Relaxed structures from a DFT study of Ir on Si's site in Si (Fd-3m)

They can include metastable forms and reference structures, such as a clean host or a free molecule. Learned potentials proposed many of the starting structures, and made any amorphous part.

A periodic cell (IrSi127, atomic moments summing to 0.4 μB), relaxed in r2SCAN:
128
Lattice="10.8887 -10.8887 0 10.8887 0 10.8887 0 -10.8887 10.8887" pbc="T T T"
Si 10.251 -8.886 2.027
Si 7.493 -6.131 2.036
Si 4.753 -3.392 2.033
Si 1.981 -0.623 1.983
Si 11.557 -12.913 3.379
Si 8.853 -10.215 3.394
Si 6.128 -7.485 3.399
Si 3.402 -4.759 3.396
Si 2.039 -3.393 4.748
Si 4.754 -0.676 4.748
Si 10.205 -11.571 4.762
Si 7.489 -8.847 4.757
Si 12.931 -8.844 4.762
Si 4.763 -6.123 4.76
Si 10.21 -6.126 4.757
Si 7.485 -3.4 4.758
Si 11.57 -15.649 6.119
Si 8.848 -12.932 6.126
Si 14.29 -12.928 6.113
Si 6.128 -10.208 6.121
Si 11.569 -10.208 6.119
Si 3.404 -7.486 6.124
Si 8.848 -7.485 6.116
Si 6.127 -4.764 6.118
Si 10.21 -14.294 7.486
Si 7.487 -11.569 7.484
Si 12.931 -11.569 7.478
Si 4.768 -8.845 7.484
Si 10.208 -8.847 7.479
Si 15.655 -8.849 7.487
Si 2.045 -6.125 7.486
Si 7.487 -6.125 7.48
Si 12.93 -6.125 7.484
Si 4.764 -3.401 7.476
Si 10.208 -3.405 7.484
Si 7.488 -0.683 7.487
Si 8.849 -15.656 8.848
Si 14.293 -15.648 8.843
Si 6.127 -12.932 8.846
Si 11.571 -12.929 8.842
Si 17.011 -12.931 8.842
Si 8.85 -10.207 8.842
Si 14.289 -10.21 8.843
Si 6.129 -7.486 8.843
Si 11.568 -7.488 8.842
Si 8.848 -4.766 8.842
Si 11.573 -18.383 8.858
Si 3.404 -10.21 8.851
Si 10.215 -17.014 10.209
Si 7.49 -14.291 10.208
Si 12.931 -14.289 10.205
Si 4.77 -11.566 10.205
Si 10.209 -11.569 10.205
Si 15.651 -11.57 10.205
Si 18.377 -8.854 10.211
Si 2.068 -8.844 10.239
Si 7.49 -8.847 10.205
Si 12.93 -8.848 10.205
Si 4.775 -6.114 10.199
Si 10.208 -6.127 10.205
Si 15.653 -6.129 10.208
Si 7.477 -3.413 10.199
Si 12.927 -3.408 10.205
Si 10.211 -0.707 10.241
Ir 11.55 -21.075 11.512
Si 8.865 -18.391 11.561
Si 14.311 -18.355 11.574
Si 6.124 -15.651 11.564
Si 17.015 -15.652 11.573
Si 11.573 -15.65 11.568
Si 3.382 -12.909 11.552
Si 8.849 -12.929 11.57
Si 14.29 -12.929 11.568
Si 19.718 -12.949 11.574
Si 6.128 -10.205 11.568
Si 11.569 -10.208 11.567
Si 17.01 -10.211 11.569
Si 8.849 -7.487 11.568
Si 14.29 -7.488 11.57
Si 11.566 -4.767 11.568
Si 12.934 -17.01 12.93
Si 10.21 -14.292 12.93
Si 15.652 -14.289 12.93
Si 7.487 -11.567 12.929
Si 12.93 -11.569 12.931
Si 18.373 -11.571 12.929
Si 4.77 -8.841 12.929
Si 10.209 -8.848 12.931
Si 15.653 -8.848 12.931
Si 7.489 -6.127 12.93
Si 12.929 -6.125 12.93
Si 10.203 -3.409 12.93
Si 14.273 -21.084 14.266
Si 11.578 -18.379 14.283
Si 17.018 -18.373 14.295
Si 8.848 -15.655 14.288
Si 14.293 -15.65 14.292
Si 19.735 -15.657 14.295
Si 6.119 -12.928 14.284
Si 11.57 -12.93 14.293
Si 17.012 -12.93 14.291
Si 8.848 -10.208 14.293
Si 14.291 -10.208 14.292
Si 11.57 -7.487 14.293
Si 15.652 -17.014 15.653
Si 12.931 -14.291 15.654
Si 18.375 -14.291 15.652
Si 10.21 -11.568 15.655
Si 15.653 -11.569 15.653
Si 7.488 -8.847 15.655
Si 12.93 -8.848 15.654
Si 10.209 -6.127 15.656
Si 17.011 -21.097 17.008
Si 14.293 -18.376 17.015
Si 19.739 -18.378 17.019
Si 11.569 -15.654 17.01
Si 17.014 -15.653 17.013
Si 8.848 -12.931 17.013
Si 14.29 -12.928 17.016
Si 11.57 -10.209 17.018
Si 18.375 -17.015 18.376
Si 15.652 -14.292 18.375
Si 12.929 -11.567 18.381
Si 10.213 -8.85 18.383
Si 19.748 -21.099 19.748
Si 17.018 -18.378 19.738
Si 14.293 -15.655 19.736
Si 11.573 -12.931 19.739

A periodic cell (IrSi53, charge +1), relaxed in HSE06:
54
Lattice="8.1665 -8.1665 0 8.1665 0 8.1665 0 -8.1665 8.1665" pbc="T T T"
Si 7.478 -6.113 2.045
Si 2.052 -0.691 2.046
Si 4.764 -3.402 2.063
Si 8.818 -10.219 3.409
Si 6.113 -7.509 3.407
Si 3.394 -4.773 3.404
Si 7.488 -8.842 4.765
Si 4.757 -6.114 4.771
Si 10.208 -6.126 4.768
Si 2.054 -3.41 4.771
Si 7.474 -3.396 4.77
Si 4.769 -0.691 4.769
Si 8.815 -12.938 6.13
Si 6.123 -10.207 6.112
Si 11.566 -10.205 6.132
Si 3.393 -7.512 6.131
Si 8.848 -7.486 6.127
Si 6.127 -4.767 6.133
Si 7.488 -11.548 7.475
Si 4.783 -8.842 7.475
Si 10.207 -8.843 7.481
Si 2.011 -6.153 7.505
Si 7.49 -6.126 7.48
Si 12.914 -6.126 7.475
Si 4.762 -3.402 7.472
Si 10.208 -3.421 7.476
Si 7.513 -0.655 7.5
Si 6.117 -12.92 8.805
Si 11.562 -12.936 8.841
Si 3.413 -10.216 8.804
Si 8.85 -10.203 8.847
Si 14.296 -10.205 8.842
Si 6.13 -7.483 8.847
Si 11.566 -7.486 8.847
Si 8.845 -4.767 8.847
Ir 8.846 -15.656 8.896
Si 10.218 -11.56 10.19
Si 7.49 -8.843 10.198
Si 12.929 -8.849 10.19
Si 4.77 -6.117 10.19
Si 10.206 -6.126 10.198
Si 7.482 -3.405 10.191
Si 11.581 -15.622 11.572
Si 8.883 -12.917 11.572
Si 14.288 -12.924 11.56
Si 6.135 -10.198 11.57
Si 11.577 -10.209 11.561
Si 8.847 -7.485 11.563
Si 12.932 -11.568 12.916
Si 10.214 -8.845 12.906
Si 7.485 -6.121 12.906
Si 14.3 -15.621 14.292
Si 11.573 -12.927 14.28
Si 8.884 -10.2 14.292

A periodic cell (IrSi53, charge -3), relaxed in HSE06:
54
Lattice="8.1665 -8.1665 0 8.1665 0 8.1665 0 -8.1665 8.1665" pbc="T T T"
Si 7.677 -6.332 1.991
Si 4.762 -3.404 1.979
Si 1.85 -0.473 1.992
Si 8.884 -10.15 3.387
Si 6.173 -7.453 3.392
Si 3.417 -4.749 3.406
Si 4.773 -6.13 4.742
Si 2.033 -3.392 4.739
Si 7.494 -3.412 4.736
Si 4.757 -0.676 4.736
Si 7.478 -8.854 4.755
Si 10.22 -6.111 4.759
Si 8.918 -12.938 6.131
Si 11.581 -10.221 6.12
Si 8.849 -7.485 6.123
Si 3.4 -7.417 6.129
Si 6.111 -4.75 6.123
Si 6.125 -10.211 6.15
Si 7.504 -11.601 7.478
Si 10.216 -8.854 7.482
Si 4.737 -8.83 7.476
Si 2.09 -6.09 7.521
Si 7.481 -6.116 7.481
Si 12.961 -6.144 7.476
Si 4.765 -3.399 7.506
Si 10.188 -3.368 7.478
Si 7.444 -0.706 7.528
Ir 8.852 -15.647 8.627
Si 11.586 -12.918 8.828
Si 14.282 -10.214 8.827
Si 6.213 -13.022 8.874
Si 8.855 -10.226 8.862
Si 3.314 -10.116 8.874
Si 6.11 -7.476 8.861
Si 11.584 -7.494 8.862
Si 8.838 -4.747 8.862
Si 10.215 -11.604 10.223
Si 7.484 -8.849 10.208
Si 12.965 -8.849 10.223
Si 4.733 -6.118 10.225
Si 10.209 -6.122 10.212
Si 7.486 -3.362 10.223
Si 11.521 -15.68 11.56
Si 8.815 -12.986 11.553
Si 14.31 -12.942 11.576
Si 6.11 -10.225 11.568
Si 11.554 -10.193 11.577
Si 8.846 -7.487 11.593
Si 12.93 -11.569 12.929
Si 10.205 -8.842 12.972
Si 7.491 -6.127 12.972
Si 14.293 -15.722 14.29
Si 11.571 -12.925 14.324
Si 8.774 -10.2 14.295

A periodic cell (IrSi53, charge -2, net moment 1 μB), relaxed in HSE06:
54
Lattice="8.1665 -8.1665 0 8.1665 0 8.1665 0 -8.1665 8.1665" pbc="T T T"
Si 7.636 -6.3 1.947
Si 1.869 -0.508 1.947
Si 4.76 -3.397 1.995
Si 8.869 -10.155 3.369
Si 6.162 -7.457 3.374
Si 3.411 -4.745 3.405
Si 7.476 -8.848 4.747
Si 4.777 -6.127 4.737
Si 2.028 -3.379 4.737
Si 7.496 -3.408 4.741
Si 4.748 -0.664 4.74
Si 10.212 -6.112 4.751
Si 8.907 -12.924 6.142
Si 6.126 -10.2 6.143
Si 11.571 -10.208 6.117
Si 8.842 -7.481 6.118
Si 3.406 -7.418 6.139
Si 6.116 -4.753 6.116
Si 7.501 -11.579 7.477
Si 4.748 -8.825 7.476
Si 10.206 -8.844 7.479
Si 7.481 -6.116 7.48
Si 12.939 -6.135 7.477
Si 2.135 -6.036 7.544
Si 4.762 -3.397 7.483
Si 10.188 -3.381 7.478
Si 7.412 -0.728 7.595
Ir 8.862 -15.627 8.599
Si 6.184 -12.99 8.849
Si 11.616 -12.878 8.857
Si 8.848 -10.208 8.861
Si 14.24 -10.246 8.857
Si 3.335 -10.137 8.85
Si 6.118 -7.476 8.86
Si 11.568 -7.487 8.861
Si 8.838 -4.753 8.861
Si 10.208 -11.576 10.223
Si 7.484 -8.84 10.219
Si 12.935 -8.846 10.225
Si 4.753 -6.115 10.224
Si 10.203 -6.12 10.219
Si 7.477 -3.385 10.223
Si 11.519 -15.669 11.538
Si 8.819 -12.978 11.534
Si 14.304 -12.94 11.595
Si 6.109 -10.216 11.572
Si 11.547 -10.189 11.594
Si 8.844 -7.481 11.605
Si 12.926 -11.563 12.936
Si 10.199 -8.834 12.985
Si 7.49 -6.126 12.984
Si 14.291 -15.707 14.317
Si 11.562 -12.926 14.311
Si 8.782 -10.191 14.323

A periodic cell (IrSi53, charge -1, net moment 2 μB), relaxed in HSE06 with forces of up to 0.13 eV/Å left:
54
Lattice="8.1665 -8.1665 0 8.1665 0 8.1665 0 -8.1665 8.1665" pbc="T T T"
Si 7.578 -6.221 2.044
Si 4.764 -3.403 2.019
Si 1.952 -0.582 2.044
Si 8.85 -10.191 3.406
Si 6.139 -7.482 3.408
Si 3.407 -4.759 3.402
Si 7.484 -8.849 4.769
Si 4.762 -6.122 4.757
Si 10.215 -6.118 4.774
Si 2.044 -3.405 4.757
Si 7.483 -3.4 4.754
Si 4.766 -0.685 4.753
Si 8.867 -12.94 6.124
Si 6.122 -10.211 6.135
Si 11.577 -10.215 6.126
Si 3.395 -7.464 6.122
Si 8.848 -7.485 6.134
Si 6.117 -4.756 6.126
Si 7.494 -11.582 7.476
Si 10.214 -8.851 7.485
Si 4.752 -8.838 7.475
Si 2.037 -6.137 7.51
Si 7.482 -6.118 7.485
Si 12.944 -6.132 7.476
Si 4.763 -3.403 7.494
Si 10.201 -3.387 7.478
Si 7.485 -0.672 7.503
Ir 8.844 -15.656 8.781
Si 11.565 -12.937 8.82
Si 14.295 -10.202 8.82
Si 6.17 -12.976 8.851
Si 3.359 -10.161 8.85
Si 8.85 -10.217 8.85
Si 6.117 -7.483 8.85
Si 11.578 -7.486 8.851
Si 8.846 -4.753 8.851
Si 10.215 -11.587 10.2
Si 7.487 -8.847 10.201
Si 12.952 -8.847 10.2
Si 4.748 -6.119 10.201
Si 10.209 -6.123 10.203
Si 7.485 -3.379 10.2
Si 11.558 -15.648 11.574
Si 8.851 -12.945 11.572
Si 14.295 -12.927 11.559
Si 6.122 -10.212 11.564
Si 11.571 -10.205 11.559
Si 8.847 -7.486 11.572
Si 12.932 -11.567 12.921
Si 10.213 -8.847 12.928
Si 7.485 -6.12 12.928
Si 14.296 -15.669 14.282
Si 11.576 -12.922 14.304
Si 8.831 -10.2 14.285

A periodic cell (IrSi53, charge -1), relaxed in HSE06:
54
Lattice="8.1665 -8.1665 0 8.1665 0 8.1665 0 -8.1665 8.1665" pbc="T T T"
Si 7.59 -6.266 1.908
Si 1.909 -0.567 1.907
Si 4.767 -3.399 2.014
Si 8.855 -10.175 3.35
Si 6.152 -7.478 3.352
Si 3.411 -4.754 3.397
Si 7.481 -8.851 4.73
Si 4.787 -6.127 4.728
Si 10.209 -6.124 4.732
Si 2.037 -3.382 4.731
Si 7.496 -3.411 4.744
Si 4.751 -0.672 4.741
Si 6.135 -10.201 6.125
Si 11.563 -10.202 6.111
Si 8.845 -7.488 6.102
Si 6.131 -4.769 6.111
Si 8.904 -12.919 6.157
Si 3.425 -7.429 6.151
Si 7.502 -11.564 7.475
Si 4.774 -8.833 7.473
Si 10.201 -8.843 7.473
Si 7.491 -6.13 7.473
Si 12.919 -6.137 7.474
Si 4.763 -3.403 7.452
Si 10.194 -3.409 7.475
Si 2.173 -6.011 7.577
Si 7.396 -0.753 7.67
Ir 8.871 -15.625 8.599
Si 6.154 -12.964 8.819
Si 3.371 -10.176 8.818
Si 11.651 -12.851 8.881
Si 14.206 -10.29 8.883
Si 8.849 -10.2 8.859
Si 6.136 -7.485 8.859
Si 11.557 -7.489 8.857
Si 8.844 -4.773 8.858
Si 10.216 -11.553 10.221
Si 12.905 -8.86 10.223
Si 7.495 -8.84 10.228
Si 4.784 -6.116 10.221
Si 10.199 -6.132 10.227
Si 7.473 -3.424 10.223
Si 11.532 -15.662 11.516
Si 8.837 -12.971 11.515
Si 14.308 -12.952 11.621
Si 6.119 -10.215 11.571
Si 11.546 -10.194 11.622
Si 8.847 -7.486 11.621
Si 12.928 -11.572 12.946
Si 10.2 -8.831 13.003
Si 7.5 -6.136 13.003
Si 14.295 -15.7 14.344
Si 11.554 -12.942 14.292
Si 8.8 -10.193 14.35

A periodic cell (IrSi53, charge +1), relaxed in DD-RSH-CAM:
54
Lattice="8.1665 -8.1665 0 8.1665 0 8.1665 0 -8.1665 8.1665" pbc="T T T"
Si 7.484 -6.119 2.036
Si 2.048 -0.683 2.036
Si 4.764 -3.404 2.063
Si 8.823 -10.216 3.403
Si 6.116 -7.504 3.403
Si 3.394 -4.772 3.405
Si 7.491 -8.84 4.763
Si 4.754 -6.116 4.772
Si 10.206 -6.129 4.766
Si 2.051 -3.412 4.774
Si 7.475 -3.393 4.772
Si 4.774 -0.691 4.772
Si 8.818 -12.945 6.133
Si 6.126 -10.204 6.112
Si 11.567 -10.205 6.129
Si 3.389 -7.509 6.132
Si 8.846 -7.484 6.129
Si 6.126 -4.767 6.128
Si 7.49 -11.551 7.475
Si 4.779 -8.842 7.475
Si 10.207 -8.844 7.482
Si 2.006 -6.161 7.519
Si 7.488 -6.123 7.483
Si 12.916 -6.126 7.477
Si 4.764 -3.403 7.469
Si 10.209 -3.418 7.476
Si 7.52 -0.647 7.509
Si 6.118 -12.92 8.808
Si 11.563 -12.936 8.836
Si 3.413 -10.215 8.808
Si 8.849 -10.204 8.847
Si 14.297 -10.201 8.834
Si 6.128 -7.484 8.847
Si 11.566 -7.486 8.847
Si 8.847 -4.765 8.847
Ir 8.843 -15.656 8.896
Si 10.216 -11.565 10.19
Si 7.491 -8.842 10.201
Si 12.932 -8.848 10.189
Si 4.766 -6.119 10.19
Si 10.205 -6.127 10.201
Si 7.481 -3.402 10.189
Si 11.581 -15.628 11.57
Si 8.876 -12.92 11.57
Si 14.286 -12.921 11.557
Si 6.133 -10.199 11.569
Si 11.579 -10.211 11.556
Si 8.848 -7.485 11.567
Si 12.932 -11.566 12.921
Si 10.217 -8.849 12.906
Si 7.481 -6.119 12.907
Si 14.303 -15.623 14.295
Si 11.572 -12.93 14.279
Si 8.882 -10.196 14.294

A periodic cell (IrSi53, net moment 1 μB), relaxed in DD-RSH-CAM:
54
Lattice="8.1665 -8.1665 0 8.1665 0 8.1665 0 -8.1665 8.1665" pbc="T T T"
Si 7.532 -6.192 1.98
Si 4.764 -3.401 2.036
Si 1.978 -0.629 1.979
Si 8.841 -10.2 3.377
Si 6.13 -7.489 3.379
Si 3.403 -4.762 3.402
Si 7.487 -8.845 4.742
Si 10.205 -6.128 4.746
Si 4.771 -6.121 4.753
Si 2.044 -3.397 4.755
Si 7.485 -3.402 4.761
Si 4.762 -0.682 4.759
Si 8.86 -12.929 6.145
Si 6.131 -10.202 6.114
Si 11.568 -10.207 6.123
Si 3.41 -7.47 6.142
Si 8.845 -7.488 6.115
Si 6.125 -4.765 6.123
Si 7.494 -11.555 7.476
Si 4.779 -8.838 7.475
Si 10.205 -8.845 7.477
Si 2.092 -6.083 7.539
Si 7.488 -6.127 7.477
Si 12.914 -6.13 7.479
Si 4.765 -3.402 7.469
Si 10.202 -3.417 7.48
Si 7.457 -0.702 7.58
Ir 8.861 -15.636 8.753
Si 6.136 -12.941 8.814
Si 3.393 -10.194 8.814
Si 11.604 -12.898 8.853
Si 8.852 -10.204 8.854
Si 14.258 -10.24 8.855
Si 6.131 -7.482 8.854
Si 11.562 -7.491 8.854
Si 8.84 -4.769 8.854
Si 10.218 -11.562 10.205
Si 12.921 -8.856 10.206
Si 7.493 -8.841 10.211
Si 4.772 -6.116 10.205
Si 10.204 -6.127 10.21
Si 7.475 -3.411 10.206
Si 11.558 -15.648 11.542
Si 8.854 -12.944 11.541
Si 14.299 -12.941 11.589
Si 6.126 -10.207 11.568
Si 11.559 -10.2 11.589
Si 8.848 -7.484 11.588
Si 12.929 -11.571 12.928
Si 10.206 -8.836 12.957
Si 7.495 -6.129 12.957
Si 14.297 -15.658 14.319
Si 11.561 -12.938 14.282
Si 8.845 -10.198 14.321

A periodic cell (IrSi53, charge -3), relaxed in DD-RSH-CAM:
54
Lattice="8.1665 -8.1665 0 8.1665 0 8.1665 0 -8.1665 8.1665" pbc="T T T"
Si 7.674 -6.331 1.982
Si 4.762 -3.403 1.986
Si 1.851 -0.476 1.983
Si 8.883 -10.147 3.385
Si 6.175 -7.454 3.39
Si 3.415 -4.752 3.409
Si 4.772 -6.13 4.741
Si 2.033 -3.393 4.738
Si 7.493 -3.411 4.735
Si 4.758 -0.677 4.735
Si 7.48 -8.853 4.754
Si 10.219 -6.112 4.758
Si 8.921 -12.941 6.133
Si 6.125 -10.21 6.149
Si 11.581 -10.22 6.12
Si 8.849 -7.485 6.124
Si 3.397 -7.414 6.131
Si 6.112 -4.751 6.122
Si 7.506 -11.598 7.477
Si 10.217 -8.856 7.479
Si 4.74 -8.827 7.475
Si 2.096 -6.085 7.532
Si 7.479 -6.115 7.478
Si 12.958 -6.146 7.474
Si 4.765 -3.399 7.503
Si 10.185 -3.37 7.477
Si 7.44 -0.71 7.543
Ir 8.853 -15.646 8.625
Si 11.591 -12.913 8.835
Si 14.276 -10.22 8.834
Si 6.209 -13.018 8.869
Si 8.857 -10.223 8.863
Si 3.318 -10.12 8.869
Si 6.112 -7.475 8.861
Si 11.582 -7.496 8.862
Si 8.835 -4.749 8.862
Si 10.214 -11.603 10.224
Si 7.485 -8.849 10.206
Si 12.964 -8.849 10.224
Si 4.734 -6.119 10.226
Si 10.209 -6.123 10.21
Si 7.487 -3.363 10.224
Si 11.517 -15.679 11.558
Si 8.817 -12.99 11.551
Si 14.311 -12.943 11.577
Si 6.113 -10.222 11.57
Si 11.553 -10.192 11.578
Si 8.845 -7.487 11.591
Si 12.931 -11.569 12.927
Si 10.205 -8.842 12.971
Si 7.491 -6.127 12.971
Si 14.298 -15.725 14.293
Si 11.571 -12.925 14.322
Si 8.772 -10.195 14.298

A periodic cell (IrSi53, charge -2, net moment 1 μB), relaxed in DD-RSH-CAM:
54
Lattice="8.1665 -8.1665 0 8.1665 0 8.1665 0 -8.1665 8.1665" pbc="T T T"
Si 7.637 -6.301 1.94
Si 1.868 -0.507 1.94
Si 4.76 -3.397 1.998
Si 8.87 -10.152 3.366
Si 6.165 -7.456 3.372
Si 3.41 -4.746 3.407
Si 7.477 -8.848 4.745
Si 4.777 -6.128 4.737
Si 10.211 -6.112 4.75
Si 2.027 -3.38 4.737
Si 7.496 -3.408 4.741
Si 4.748 -0.663 4.74
Si 8.91 -12.927 6.144
Si 6.126 -10.2 6.141
Si 11.571 -10.209 6.117
Si 8.842 -7.481 6.118
Si 3.404 -7.415 6.141
Si 6.116 -4.753 6.116
Si 7.502 -11.578 7.476
Si 4.749 -8.823 7.474
Si 10.206 -8.845 7.478
Si 7.48 -6.115 7.479
Si 12.938 -6.137 7.476
Si 4.761 -3.397 7.483
Si 10.186 -3.381 7.477
Si 2.133 -6.039 7.551
Si 7.415 -0.725 7.604
Ir 8.862 -15.627 8.602
Si 6.183 -12.989 8.847
Si 3.337 -10.138 8.848
Si 11.616 -12.878 8.857
Si 8.849 -10.208 8.862
Si 14.24 -10.247 8.857
Si 6.118 -7.476 8.861
Si 11.568 -7.488 8.861
Si 8.837 -4.753 8.862
Si 10.208 -11.577 10.223
Si 7.485 -8.84 10.219
Si 12.937 -8.846 10.225
Si 4.752 -6.115 10.224
Si 10.203 -6.121 10.219
Si 7.477 -3.384 10.223
Si 11.516 -15.67 11.536
Si 8.818 -12.981 11.532
Si 14.305 -12.941 11.595
Si 6.11 -10.215 11.574
Si 11.546 -10.188 11.594
Si 8.844 -7.481 11.606
Si 12.926 -11.563 12.935
Si 10.199 -8.833 12.987
Si 7.49 -6.126 12.986
Si 14.293 -15.71 14.32
Si 11.561 -12.927 14.31
Si 8.779 -10.188 14.325

A periodic cell (IrSi53, charge -1, net moment 2 μB), relaxed in DD-RSH-CAM with forces of up to 0.14 eV/Å left:
54
Lattice="8.1665 -8.1665 0 8.1665 0 8.1665 0 -8.1665 8.1665" pbc="T T T"
Si 7.578 -6.221 2.044
Si 4.764 -3.403 2.019
Si 1.952 -0.582 2.044
Si 8.85 -10.191 3.406
Si 6.139 -7.482 3.408
Si 3.407 -4.759 3.402
Si 7.484 -8.849 4.769
Si 4.762 -6.122 4.757
Si 10.215 -6.118 4.774
Si 2.044 -3.405 4.757
Si 7.483 -3.4 4.754
Si 4.766 -0.685 4.753
Si 8.867 -12.94 6.124
Si 6.122 -10.211 6.135
Si 11.577 -10.215 6.126
Si 3.395 -7.464 6.122
Si 8.848 -7.485 6.134
Si 6.117 -4.756 6.126
Si 7.494 -11.582 7.476
Si 10.214 -8.851 7.485
Si 4.752 -8.838 7.475
Si 2.037 -6.137 7.51
Si 7.482 -6.118 7.485
Si 12.944 -6.132 7.476
Si 4.763 -3.403 7.494
Si 10.201 -3.387 7.478
Si 7.485 -0.672 7.503
Ir 8.844 -15.656 8.781
Si 11.565 -12.937 8.82
Si 14.295 -10.202 8.82
Si 6.17 -12.976 8.851
Si 3.359 -10.161 8.85
Si 8.85 -10.217 8.85
Si 6.117 -7.483 8.85
Si 11.578 -7.486 8.851
Si 8.846 -4.753 8.851
Si 10.215 -11.587 10.2
Si 7.487 -8.847 10.201
Si 12.952 -8.847 10.2
Si 4.748 -6.119 10.201
Si 10.209 -6.123 10.203
Si 7.485 -3.379 10.2
Si 11.558 -15.648 11.574
Si 8.851 -12.945 11.572
Si 14.295 -12.927 11.559
Si 6.122 -10.212 11.564
Si 11.571 -10.205 11.559
Si 8.847 -7.486 11.572
Si 12.932 -11.567 12.921
Si 10.213 -8.847 12.928
Si 7.485 -6.12 12.928
Si 14.296 -15.669 14.282
Si 11.576 -12.922 14.304
Si 8.831 -10.2 14.285

A periodic cell (IrSi53, charge -1), relaxed in DD-RSH-CAM:
54
Lattice="8.1665 -8.1665 0 8.1665 0 8.1665 0 -8.1665 8.1665" pbc="T T T"
Si 7.593 -6.267 1.904
Si 1.907 -0.564 1.903
Si 4.767 -3.399 2.016
Si 8.855 -10.173 3.347
Si 6.154 -7.477 3.349
Si 3.411 -4.754 3.399
Si 7.481 -8.851 4.728
Si 4.788 -6.128 4.727
Si 10.21 -6.124 4.731
Si 2.036 -3.381 4.73
Si 7.496 -3.412 4.745
Si 4.75 -0.672 4.741
Si 6.135 -10.201 6.124
Si 11.563 -10.203 6.111
Si 8.844 -7.488 6.101
Si 6.131 -4.769 6.111
Si 8.906 -12.92 6.159
Si 3.424 -7.426 6.154
Si 7.502 -11.564 7.474
Si 4.774 -8.833 7.472
Si 10.201 -8.843 7.473
Si 7.491 -6.13 7.473
Si 12.919 -6.137 7.473
Si 4.762 -3.404 7.451
Si 10.194 -3.409 7.474
Si 2.171 -6.014 7.584
Si 7.396 -0.752 7.677
Ir 8.87 -15.626 8.599
Si 6.154 -12.964 8.818
Si 3.371 -10.176 8.818
Si 11.652 -12.85 8.881
Si 14.204 -10.293 8.882
Si 8.849 -10.2 8.859
Si 6.136 -7.485 8.859
Si 11.557 -7.489 8.858
Si 8.844 -4.773 8.858
Si 10.217 -11.552 10.221
Si 12.905 -8.86 10.222
Si 7.495 -8.84 10.228
Si 4.785 -6.116 10.221
Si 10.199 -6.132 10.226
Si 7.473 -3.424 10.222
Si 11.531 -15.662 11.514
Si 8.837 -12.972 11.513
Si 14.31 -12.953 11.623
Si 6.119 -10.214 11.572
Si 11.545 -10.192 11.623
Si 8.847 -7.486 11.622
Si 12.928 -11.572 12.944
Si 10.199 -8.829 13.006
Si 7.501 -6.137 13.005
Si 14.296 -15.702 14.346
Si 11.555 -12.942 14.29
Si 8.798 -10.192 14.352

A periodic cell (IrSi53, net moment 1 μB), relaxed in HSE06:
54
Lattice="8.1665 -8.1665 0 8.1665 0 8.1665 0 -8.1665 8.1665" pbc="T T T"
Si 7.528 -6.188 1.995
Si 4.765 -3.403 2.046
Si 1.984 -0.637 1.995
Si 8.84 -10.208 3.391
Si 6.124 -7.492 3.392
Si 3.402 -4.766 3.404
Si 7.488 -8.846 4.749
Si 4.765 -6.119 4.76
Si 10.206 -6.13 4.75
Si 2.049 -3.404 4.762
Si 7.482 -3.401 4.765
Si 4.765 -0.686 4.763
Si 8.852 -12.927 6.148
Si 6.132 -10.203 6.12
Si 11.567 -10.207 6.13
Si 3.412 -7.48 6.147
Si 8.847 -7.489 6.123
Si 6.128 -4.768 6.13
Si 7.488 -11.558 7.483
Si 4.778 -8.847 7.483
Si 10.206 -8.846 7.485
Si 2.094 -6.082 7.537
Si 7.49 -6.129 7.485
Si 12.917 -6.127 7.484
Si 4.763 -3.405 7.475
Si 10.209 -3.417 7.484
Si 7.449 -0.711 7.579
Ir 8.86 -15.642 8.767
Si 6.136 -12.943 8.825
Si 3.392 -10.198 8.825
Si 11.604 -12.9 8.865
Si 8.847 -10.206 8.857
Si 14.254 -10.246 8.869
Si 6.132 -7.488 8.857
Si 11.563 -7.487 8.856
Si 8.847 -4.77 8.857
Si 10.216 -11.559 10.21
Si 12.917 -8.854 10.212
Si 7.492 -8.844 10.216
Si 4.777 -6.121 10.211
Si 10.203 -6.131 10.215
Si 7.48 -3.417 10.213
Si 11.563 -15.648 11.553
Si 8.856 -12.941 11.551
Si 14.296 -12.939 11.595
Si 6.127 -10.208 11.572
Si 11.564 -10.206 11.597
Si 8.847 -7.487 11.593
Si 12.931 -11.572 12.94
Si 10.207 -8.841 12.957
Si 7.491 -6.13 12.957
Si 14.293 -15.656 14.323
Si 11.561 -12.94 14.287
Si 8.848 -10.203 14.326

A periodic cell (IrSi53, atomic moments summing to 0.5 μB), relaxed in r2SCAN:
54
Lattice="8.1665 -8.1665 0 8.1665 0 8.1665 0 -8.1665 8.1665" pbc="T T T"
Si 7.525 -6.183 1.996
Si 4.765 -3.403 2.046
Si 1.988 -0.641 1.997
Si 8.844 -10.208 3.39
Si 6.124 -7.489 3.392
Si 3.401 -4.765 3.403
Si 7.488 -8.846 4.747
Si 10.206 -6.131 4.749
Si 4.763 -6.119 4.763
Si 2.048 -3.405 4.765
Si 7.482 -3.4 4.767
Si 4.766 -0.686 4.766
Si 8.852 -12.928 6.148
Si 6.133 -10.201 6.12
Si 11.566 -10.206 6.13
Si 3.41 -7.481 6.147
Si 8.847 -7.489 6.12
Si 6.129 -4.769 6.131
Si 7.488 -11.558 7.484
Si 4.778 -8.847 7.485
Si 10.204 -8.845 7.486
Si 2.089 -6.086 7.539
Si 7.492 -6.131 7.486
Si 12.918 -6.126 7.484
Si 4.763 -3.405 7.476
Si 10.208 -3.417 7.486
Si 7.453 -0.709 7.576
Ir 8.859 -15.643 8.774
Si 6.135 -12.942 8.826
Si 3.394 -10.2 8.826
Si 11.601 -12.903 8.861
Si 8.848 -10.206 8.857
Si 14.258 -10.243 8.864
Si 6.132 -7.488 8.857
Si 11.564 -7.488 8.856
Si 8.846 -4.77 8.857
Si 10.216 -11.56 10.21
Si 12.92 -8.853 10.212
Si 7.492 -8.844 10.216
Si 4.775 -6.121 10.21
Si 10.204 -6.131 10.215
Si 7.48 -3.414 10.212
Si 11.564 -15.65 11.552
Si 8.854 -12.939 11.552
Si 14.296 -12.937 11.592
Si 6.126 -10.208 11.572
Si 11.566 -10.206 11.594
Si 8.847 -7.487 11.592
Si 12.931 -11.573 12.94
Si 10.207 -8.842 12.955
Si 7.49 -6.13 12.956
Si 14.294 -15.656 14.322
Si 11.56 -12.941 14.287
Si 8.848 -10.203 14.324
